## TaPb2ScO6 (space group Pmm2), +2% [001] uniaxial strain
r2SCAN results
remark: doubtful
hole conductivity effective mass (directional harmonic mean): 0.638 m0

## ZnCdTe2 (space group P3m1)
MACE-MPA-0+D3(BJ) (machine-learned potential) results
volume per atom: 31.8 Å3/atom

## GaInSe3 (space group P63/mmc), in the InGaS3 lattice
PBEsol results
remark: doubtful
density of states within about 0.2 eV of the Fermi energy: 0.021 states/eV per atom

## ScVPt2 (space group Amm2)
MACE-MPA-0 (machine-learned potential) results
remark: without LO-TO splitting
ω_max(Γ): 211 1/cm

## BiLi3S3 (space group R3c), in the Li3BiSe3 lattice
PBEsol results
total (electronic + ionic) dielectric constant: 11.7

## Ti2HfN3 (space group I4/mmm)
PET-MAD-S 1.6 (machine-learned potential) results
GH: 146.8 GPa
VRH Young's modulus: 365.6 GPa
elastic tensor component C11: 443.2 GPa
elastic tensor component C12: 206.8 GPa
elastic tensor component C13: 96.46 GPa
elastic tensor component C33: 472.2 GPa

## TaWZr2Si4 (space group Pm)
SevenNet-0 (machine-learned potential) results
formation enthalpy: -0.65 eV atom⁻¹

## SnHfS4 (space group Pmma)
PET-OMAD-S (machine-learned potential) results
total-energy difference E − E(ordered I-4m2): -4.008 meV/atom

## SiO2 (space group Fddd)
PBEsol results
volume per atom: 13.8 Å3/atom
measured: SiO2 (P3221): volume 12.56 Å³/atom (diffraction)

## SnZnS2 (space group P-6m2)
LDA results
computed Eg^dir: 0.603 eV

## Li2TaNbO6 (space group R3), -1.5% biaxial strain in the (0001) plane
PBE results
remark: doubtful
electron band mass: 2.42 m0

## CaMnB4C4 (space group P4/m)
MACE-MPA-0 (machine-learned potential) results
volume per atom: 10.3 Å3/atom

## SrK2H2Br2 (space group P4/mmm), in the K2CaH2Br2 lattice
r²SCAN+D3(BJ) results
electron band mass: 0.73 m0

## 2H-SiC (space group P63mc), -0.5% uniaxial strain along [0001]
PBE results
total energy per atom referenced to zero strain: 0.446 meV/atom
uniaxial stress (+ tensile, − compressive): -2.646 GPa

## AlEuGe (space group P-6m2)
PBEsol results
lowest ω_opt(Γ) (< 0 if imaginary): 56.68 1/cm

## Re3N2S3 (space group P-62m)
PBE results
density of states within about 0.2 eV of the Fermi energy: 0.646 states/eV per atom

## NbTa2N3 (space group P-6m2)
PET-OMAD-S (machine-learned potential) results
GH: 196.0 GPa
VRH Young's modulus: 485.4 GPa
elastic tensor component C11: 548.8 GPa
elastic tensor component C12: 178.7 GPa
elastic tensor component C13: 159.6 GPa
elastic tensor component C33: 699.9 GPa

## TiSi2 (space group Fm-3m)
PET-OMat-S (machine-learned potential) results
lowest ω_opt(Γ) (< 0 if imaginary): 235.9 1/cm

## SnMg2SiO6 (space group Cc), in the Mg2GeSiO6 lattice
PBEsol results
nearest-neighbor distance averaged over all atoms: 1.813 Å
average nearest-neighbor distance at the 4-coordinate Sn site: 1.937 Å

## Ta3WSi8 (space group C2)
r2SCAN results
volumetric mass density: 9.020 g cm⁻³
nearest-neighbor distance averaged over all atoms: 2.522 Å
cell length a: 3.408 Å
cell length b: 13.03 Å
lattice parameter c: 7.903 Å
conventional unit-cell parameter β: 93.41 °

## CoRuBa4O8 (space group Cmmm)
PBE+U results
cell length a: 5.821 Å
cell length b: 13.06 Å
lattice parameter c: 5.814 Å

## Cd2SSe (space group R3m)
PBE results
volumetric mass density: 4.995 g cm⁻³
nearest-neighbor distance averaged over all atoms: 2.607 Å
cell length a: 4.288 Å
lattice parameter c: 42.06 Å
average nearest-neighbor distance at the 4-coordinate Cd site: 2.628 Å

## InCdAgSb2 (space group Cmc21), +2% (001) biaxial strain
PET-MAD-S 1.6 (machine-learned potential) results
remark: doubtful: it relaxed to a cell whose proportions differ from the given one's by over 8%
volume per atom: 27.5 Å3/atom

## RePdS4 (space group Imma)
PBE results
density of states within about 0.4 eV of the Fermi energy: 0.585 states/eV per atom

## Mo5W3N8 (space group P-6m2)
PET-OMAD-S (machine-learned potential) results
volume per atom: 9.9 Å3/atom

## MoFePt2 (space group Pmmm)
WC results
density of states within about 0.4 eV of the Fermi energy: 0.866 states/eV per atom
highest spin moment of any atom: 2.570 μ_B

## CdCsAs3O6 (space group R3)
MACE-MPA-0+D3(BJ) (machine-learned potential) results
remark: without LO-TO splitting
ω_max(Γ): 784 1/cm

## LiCs5Se3 (space group P-62m), pressurized to 2 GPa
HSE06@PBE results
computed E_gap: 2.18 eV

## cubic perovskite YAlO3 (space group Pm-3m)
WC results
computed E_gap: 2.79 eV

## In2Sc5YN8 (space group R3m), +1.5% [11-20] uniaxial strain
r2SCAN results
remark: doubtful
electron band mass: 0.53 m0

## Nb4Zr2C3 (space group P-3m1)
PET-OMat-S (machine-learned potential) results
remark: without LO-TO splitting
ω_max(Γ): 585 1/cm

## alpha-WC, in the WN lattice
PBEsol results
bulk modulus B0: 448 GPa
measured: unstrained WC (hexagonal, P-6m2): bulk modulus 439 GPa